L11 PdPt in R-3m, +1.5% shear strain between [11-20] and [0001] by DFT-LDA => DOS within ~0.2 eV of EF 1.784 states/eV per atom, Fermi velocity averaged over the Fermi surface 3.598 10⁵ m/s, E_strained − E_unstrained 0.565 meV per atom, shear stress component 0.848 GPa
AuB3Sb3 in Pm by GGA-PBE => mean Sb-site bond distance (CN = 3) 2.506 Å
rock-salt cesium iodide by PBE+D3(BJ) => calculated minimum direct band gap 3.945 eV [experimental value: CsI (Pm-3m): band gap 6.14 eV (9 K, three-photon spectroscopy)]
NbAlBi in Cc by GGA-PBE => E_form 0.06 eV atom⁻¹
Zr2HfO6 in #71, external pressure of 8 GPa by GGA-PBEsol (remark: doubtful) => hole effective mass (harmonic mean over directions) 0.699 m_0
Zn3Mn in #221 by WC (remark: not the ground state) => calculated electronic band gap 0.00 eV
Co3Pd in Imm2, -3% uniaxial strain along [100] by MEAM (force field) => E_strained − E_unstrained 11.20 meV per atom, σ_uniaxial (tensile > 0) -9.986 GPa
Ga3PAs2 in P3m1, P3m1 order with 17% unlike pairs by PET-MAD-S 1.6+D3(BJ) (machine-learned potential) => E_form -0.45 eV atom⁻¹
PbCdTe2 in #156 by r2SCAN meta-GGA (remark: doubtful) => hole effective mass (harmonic mean over directions) 0.460 m_0
tetragonal zirconia, biaxially strained by -4.5% in the (100) plane, cell otherwise fixed by mBJ => effective mass of electrons 0.95 m_0
Bi2CSe in #8 by GGA-PBE => calculated electronic band gap 0.00 eV
Ag3Li2 in #139 by GGA-PBEsol (remark: without LO-TO splitting) => highest optical phonon frequency at Γ 356 cm-1